Q: What does HSE06 give for substitutional Ag on the Zn site in LiNbO3-type ZnTiO3 in R3c, rhombohedral (12.5% Ag)?
A: The theoretical width of the largest electronic gap close to EF is 2.504 eV, the theoretical gap between the highest occupied and lowest unoccupied levels is 1.285 eV, the total spin moment per cell is 1 μB and the maximum site-projected spin moment is 0.500 μB.
Experimentally, undoped ZnTiO3 (R-3) has a band gap of 3.1 eV.

Q: What does mBJ give for substitutional Si on the Sn site in monoclinic SnSe5 in C2/m, monoclinic (1 in 6)?
A: The theoretical width of the largest electronic gap close to EF is 0.686 eV and the theoretical gap between the highest occupied and lowest unoccupied levels is 0.686 eV.

Task: estimate the HISS result for a neutral Mo monovacancy (next to 2 S, 2 Se and 2 Te) in triclinic Mo3S3Se2Te in P1, triclinic (36-atom cell) (remark: doubtful).
Answer: theoretical width of the largest electronic gap close to EF 0.524 eV

Q: What does HISS give for substitutional Hg on the Cd site (site 1 of 2) in rhombohedral Cd2Zn5Te7 in R3m, rhombohedral (1 in 6)?
A: The theoretical width of the largest electronic gap close to EF is 2.007 eV and the theoretical gap between the highest occupied and lowest unoccupied levels is 2.007 eV.

Task: estimate the CAM-B3LYP result for trigonal Ga5AlP5As in P3m1, trigonal.
Answer: theoretical width of the largest electronic gap close to EF 4.477 eV and theoretical gap between the highest occupied and lowest unoccupied levels 4.477 eV

Q: What does RS-DDH give for substitutional Mg on the Li site in monoclinic LiO in C2/m, monoclinic (6.25% Mg)?
A: The theoretical width of the largest electronic gap close to EF is 5.092 eV, the theoretical gap between the highest occupied and lowest unoccupied levels is 5.092 eV, the total spin moment per cell is 1 μB and the maximum site-projected spin moment is 0.503 μB.
Experimentally, undoped LiO (P63/mmc) has an optical gap of 3.0 eV (powder, 295 K, UV/Vis diffuse reflectance).

Task: estimate the r²SCAN50 result for a neutral Cl vacancy in Cs2TlTiCl6 in R-3 (30-atom cell) (remark: doubtful).
Answer: theoretical width of the largest electronic gap close to EF 3.695 eV

Task: estimate the HSE06 result for substitutional Ti on the Sc site in monoclinic YScAl2N4 in P2/m, monoclinic (1 in 4).
Answer: theoretical width of the largest electronic gap close to EF 1.318 eV and theoretical gap between the highest occupied and lowest unoccupied levels 0.000 eV

Q: What does r²SCAN+rVV10 give for LiTaCoAl in F-43m?
A: The theoretical width of the largest electronic gap close to EF is 1.099 eV and the theoretical gap between the highest occupied and lowest unoccupied levels is 1.099 eV.

Task: estimate the HSE06 result for rhombohedral Bi6MoO12 in R-3, rhombohedral.
Answer: theoretical width of the largest electronic gap close to EF 2.876 eV and theoretical gap between the highest occupied and lowest unoccupied levels 2.876 eV

Q: What does DD-PBE0 give for orthorhombic Zn2HfO4 in Imma, orthorhombic?
A: The theoretical width of the largest electronic gap close to EF is 4.345 eV and the theoretical gap between the highest occupied and lowest unoccupied levels is 4.345 eV.

Task: estimate the r2SCAN result for substitutional Ti on the In site in hexagonal YInO3 in P6_3cm, hexagonal (1 in 6).
Answer: theoretical width of the largest electronic gap close to EF 2.816 eV and theoretical gap between the highest occupied and lowest unoccupied levels 0.000 eV
As measured, undoped YInO3 (P63cm) has a band gap of 3.8 eV (powder, diffuse reflectance edge).

Q: What does HISS give for a neutral Cd monovacancy (site 1 of 2) in rhombohedral Cd2Zn2S3Se in R3m, rhombohedral (32-atom cell)?
A: The theoretical width of the largest electronic gap close to EF is 2.188 eV, the theoretical gap between the highest occupied and lowest unoccupied levels is 0.000 eV, the total spin moment per cell is 2 μB and the maximum site-projected spin moment is 0.392 μB.

Q: What does ωB97X give for a neutral S vacancy (site 1 of 5) in Pb3Zn2S5 in Cm (30-atom cell) (remark: doubtful)?
A: The theoretical width of the largest electronic gap close to EF is 2.942 eV and the theoretical gap between the highest occupied and lowest unoccupied levels is 2.942 eV.

Q: What does HSE06 give for substitutional Se on the P site in monoclinic In2Ga2PAs3 in Pm, monoclinic (1 in 4)?
A: The theoretical width of the largest electronic gap close to EF is 0.652 eV and the theoretical gap between the highest occupied and lowest unoccupied levels is 0.000 eV.

Task: estimate the r²SCANh result for a neutral Se monovacancy (site 3 of 4) in monoclinic MgPbSn4Se6 in P2/m, monoclinic (24-atom cell) (remark: doubtful).
Answer: theoretical width of the largest electronic gap close to EF 0.397 eV and theoretical gap between the highest occupied and lowest unoccupied levels 0.397 eV

Q: What does HSE06+D3(BJ) give for substitutional Rh on the Te site in h-GaTe (1 in 16)?
A: The theoretical width of the largest electronic gap close to EF is 0.728 eV and the theoretical gap between the highest occupied and lowest unoccupied levels is 0.000 eV.
Experiment gives GaTe (P63/mmc) a smallest direct gap of 1.45 eV (film, optical transmission).

Task: estimate the HSE06 result for In4AlPSb4 in Cm.
Answer: theoretical width of the largest electronic gap close to EF 0.620 eV and theoretical gap between the highest occupied and lowest unoccupied levels 0.620 eV

Task: estimate the rMGGAC result for a neutral interstitial O atom in monoclinic BaMg2Sb2 in C2/c, monoclinic (40-atom cell).
Answer: theoretical width of the largest electronic gap close to EF 1.461 eV and theoretical gap between the highest occupied and lowest unoccupied levels 1.461 eV

Q: What does M06 give for rhombohedral InGaSeTe in R3m, rhombohedral?
A: The theoretical width of the largest electronic gap close to EF is 0.916 eV and the theoretical gap between the highest occupied and lowest unoccupied levels is 0.916 eV.

Q: What does HSE06 give for tetragonal VTiTaO6 in P4_2nm, tetragonal (remark: doubtful)?
A: The theoretical width of the largest electronic gap close to EF is 2.504 eV.

Task: estimate the PBEsol result for a neutral S vacancy (site 4 of 6) in Cd2HgS3 in Cm (36-atom cell).
Answer: theoretical width of the largest electronic gap close to EF 1.186 eV and theoretical gap between the highest occupied and lowest unoccupied levels 1.186 eV

Task: estimate the WC result for 3R beta-CuCNS.
Answer: theoretical width of the largest electronic gap close to EF 2.165 eV and theoretical gap between the highest occupied and lowest unoccupied levels 2.165 eV
Measurements on it find a band gap of 3.6 eV (beta, hexagonal (rhombohedral), powder, UV-visible absorption).

Task: estimate the r2SCAN result for Se substituting for S in MgHgZn2S4 in I-42m (1 in 16).
Answer: theoretical width of the largest electronic gap close to EF 1.971 eV and theoretical gap between the highest occupied and lowest unoccupied levels 1.971 eV